When Ta₃Ru₃AgAl (Pmm2) is calculated with r2SCAN, the theoretical band gap E<sub>g</sub> is 0.00 eV. When Pb4Mg2Se5Te (P-3m1) is calculated with LDA, the theoretical band gap E<sub>g</sub> is 0.31 eV. When tetragonal InNb<sub>8</sub> (I4/mmm) is calculated with r2SCAN, the theoretical band gap E<sub>g</sub> is 0.00 eV. When tetragonal Sr<sub>2</sub>CaNBi (P4/mmm) is calculated with HSEsol, the theoretical band gap E<sub>g</sub> is 0.56 eV. We ran sX-LDA on trigonal W<sub>3</sub>S<sub>2</sub>Se<sub>4</sub> (P3m1) and found that its theoretical band gap E<sub>g</sub> is 1.05 eV. When monoclinic cadmium metasilicate (-2% uniaxial strain along [010]) is calculated with HSE06, the theoretical band gap E<sub>g</sub> is 4.43 eV. In experiments on unstrained CdSiO3 (P21/c), the band gap is 5.1 eV (powder, 10 K, synchrotron UV-VUV luminescence excitation edge). We ran TPSSh on rhombohedral Cd<sub>3</sub>MgS<sub>2</sub>Se<sub>2</sub> (R3m) (+2% biaxial strain in the (0001) plane) and found that its theoretical band gap E<sub>g</sub> is 1.00 eV. When hexagonal Al<sub>3</sub>ReZr<sub>3</sub>Si<sub>2</sub> (P-62m) (+3% uniaxial strain along [0001]) is calculated with r2SCAN, the theoretical band gap E<sub>g</sub> is 0.00 eV. We ran r2SCAN on BiTe (Fm-3m) (+1.5% biaxial strain in the (001) plane, other dimensions held) and found that its theoretical band gap E<sub>g</sub> is 0.00 eV. When B20 ruthenium monosilicide is calculated with HISS, the theoretical band gap E<sub>g</sub> is 1.00 eV. Experiment gives it a band gap of 0.26 eV (electrical transport). We ran r²SCANh on monoclinic ordered Mo<sub>0.75</sub>W<sub>0.25</sub>Se<sub>2</sub> (Cm) and found that its theoretical band gap E<sub>g</sub> is 1.61 eV. When tetragonal Fe<sub>3</sub>Ta<sub>2</sub>Zr (P4/mmm) (spins alternating (110) planes) is calculated with TM, the theoretical band gap E<sub>g</sub> is 0.00 eV. When Ni2CuAuS8 (C2/m) is calculated with vdW-DF-C09, the theoretical band gap E<sub>g</sub> is 0.00 eV. When hexagonal AlRuHf<sub>4</sub>C<sub>2</sub> (P-6m2) is calculated with MS1, the theoretical band gap E<sub>g</sub> is 0.00 eV. We ran revPBE0 on monoclinic BeAs<sub>2</sub> (C2/c) (at 16 GPa) and found that its theoretical band gap E<sub>g</sub> is 1.60 eV. We ran LDA on tetragonal BiLa<sub>2</sub>As (P4/mmm) (at 2 GPa) and found that its theoretical band gap E<sub>g</sub> is 0.00 eV. We ran PBEsol+DMFT on tetragonal GaRu<sub>3</sub>Cr<sub>2</sub> (P4/mmm) and found that its theoretical band gap E<sub>g</sub> is 0.00 eV. When Y$_{3}$CoScS$_{7}$ (P6$_{3}$) (at the lattice parameters of Y$_{3}$CoAlS$_{7}$) is calculated with PBEsol, the theoretical band gap E<sub>g</sub> is 0.00 eV. When orthorhombic MnBa<sub>2</sub>S<sub>3</sub> (Pnma) is calculated with r2SCAN (remark: not the ground state), the theoretical band gap E<sub>g</sub> is 1.39 eV. When orthorhombic SnCdPb<sub>2</sub>Te<sub>4</sub> (Cccm) is calculated with HSEsol, the theoretical band gap E<sub>g</sub> is 0.00 eV. We ran PBEsol on CaAu4In2 (I4/mmm) (-1% biaxial strain in the (100) plane) and found that its theoretical band gap E<sub>g</sub> is 0.00 eV. We ran r2SCAN on hexagonal In<sub>2</sub>Pt<sub>3</sub> (P6<sub>3</sub>/mmc) (-2% uniaxial strain along [1-100]) and found that its theoretical band gap E<sub>g</sub> is 0.00 eV. Experiment gives unstrained In2Pt3 (P63/mmc) a band gap of 0 eV (a metal, no gap). We ran mBJ on PbGeS2O8 (R-3m) (on the lattice of BaGeS2O8) and found that its theoretical band gap E<sub>g</sub> is 4.12 eV. When Sc3SnO2 (P63/mmc) (+0.75% shear strain between [0001] and [1-100]) is calculated with r²SCAN+SOC, the theoretical band gap E<sub>g</sub> is 0.00 eV.